Simulation summary

When RuPt2 (P4/nmm) is calculated with r2SCAN+rVV10, from the optical spectrum, the intraband plasma energy ħω_p is 7.27 eV.
We ran PBEsol, from the optical spectrum on PdIn (Pm-3m) (wavelength: 633, thickness: 10) and found that its intraband plasma energy ħω_p is 7.79 eV.
When Cd2B9N9 (P2/m) (wavelength: 633, thickness: 10) is calculated with r2SCAN, from the optical spectrum, the intraband plasma energy ħω_p is 4.21 eV.
When MgHf2N3 (Pnma) is calculated with r2SCAN, from the optical spectrum, the intraband plasma energy ħω_p is 5.03 eV.
When Ti3Se4 (P63/m) is calculated with r2SCAN+D4, from the optical spectrum, the intraband plasma energy ħω_p is 1.63 eV.
When Li3Y4MgSn4Bi4 (P-4m2) is calculated with r2SCAN+rVV10, from the optical spectrum, the intraband plasma energy ħω_p is 3.76 eV.
We ran r2SCAN, from the optical spectrum on Y2SnSe2 (P4/nmm) and found that its intraband plasma energy ħω_p is 4.40 eV.
When BaInNb2O6 (Fm-3m) (wavelength: 633, thickness: 10) is calculated with r2SCAN, from the optical spectrum, the intraband plasma energy ħω_p is 3.76 eV.
We ran r2SCAN, from the optical spectrum on KMo3S3 (P6_3/m) and found that its intraband plasma energy ħω_p is 1.83 eV.
When LiPt2Al4 (R-3m) is calculated with r2SCAN, from the optical spectrum, the intraband plasma energy ħω_p is 7.58 eV.
We ran r2SCAN+D4, from the optical spectrum on LiY2NCl2 (P-3m1) and found that its intraband plasma energy ħω_p is 2.64 eV.
When SrBiTi2O6 (Fm-3m) is calculated with r2SCAN, from the optical spectrum, the intraband plasma energy ħω_p is 3.76 eV.
When CuAl4 (Cmmm) is calculated with r2SCAN, from the optical spectrum, the intraband plasma energy ħω_p is 8.46 eV.
When Pr2NiSn4 (Pnma) is calculated with r2SCAN, from the optical spectrum, the intraband plasma energy ħω_p is 2.94 eV.
When Er2BiThO4 (P4/mmm) is calculated with r2SCAN, from the optical spectrum, the intraband plasma energy ħω_p is 4.02 eV.
We ran r2SCAN, from the optical spectrum on NaLi7Cu4Pb2Sn2 (P-42m) and found that its intraband plasma energy ħω_p is 5.93 eV.
We ran r2SCAN+rVV10, from the optical spectrum on ordered CuSe0.75S0.25 (P3m1) and found that its intraband plasma energy ħω_p is 3.89 eV.
We ran r2SCAN, from the optical spectrum on Ta2Zn3Ga14Ge (R-3m) and found that its intraband plasma energy ħω_p is 5.47 eV.
When K6AlO3 (P-1) is calculated with r2SCAN, from the optical spectrum, the intraband plasma energy ħω_p is 2.41 eV.
We ran r2SCAN, from the optical spectrum on Ca4ZrN3 (P2_1/m) (wavelength: 633, thickness: 10) and found that its intraband plasma energy ħω_p is 1.91 eV.
We ran r2SCAN, from the optical spectrum on LiGa2 (R-3m) and found that its intraband plasma energy ħω_p is 6.06 eV.
When LiMg4Cu4Ge4 (P-42m) is calculated with r2SCAN+rVV10, from the optical spectrum, the intraband plasma energy ħω_p is 5.11 eV.
When NdHf3S6 (C2/m) is calculated with r2SCAN+rVV10, from the optical spectrum, the intraband plasma energy ħω_p is 4.22 eV.
When Os4AlSi3 (P4/mmm) (wavelength: 1240, thickness: 10) is calculated with r2SCAN, from the optical spectrum, the intraband plasma energy ħω_p is 6.14 eV.
We ran PBEsol, from the optical spectrum on Sr6NiIn2 (P-62m) (wavelength: 633, thickness: 10) and found that its intraband plasma energy ħω_p is 1.92 eV.
We ran r2SCAN, from the optical spectrum on CuMgS2 (R3m) and found that its intraband plasma energy ħω_p is 3.09 eV.
Measurements on HfSi2 (Cmcm) find a plasma energy of 1.5 eV (Drude parameters from optical data collated by Nava et al.). We ran r2SCAN, from the optical spectrum on C49 HfSi2 (Cmcm) and found that its intraband plasma energy ħω_p is 3.96 eV.
When CsCr3S3 (Fmmm) is calculated with r2SCAN, from the optical spectrum, the intraband plasma energy ħω_p is 2.00 eV.
We ran r2SCAN+rVV10, from the optical spectrum on Li17Mg5Pd7Ge7Te4 (R3m) and found that its intraband plasma energy ħω_p is 3.31 eV.
When LaPt (Cmcm) is calculated with r2SCAN, from the optical spectrum, the intraband plasma energy ħω_p is 5.31 eV.
We ran r2SCAN+rVV10, from the optical spectrum on Na7SBr2 (P4/mmm) and found that its intraband plasma energy ħω_p is 2.81 eV.
When Li7Mg6Pd6AgSn7 (R3) (wavelength: 633, thickness: 10) is calculated with r2SCAN+rVV10, from the optical spectrum, the intraband plasma energy ħω_p is 5.43 eV.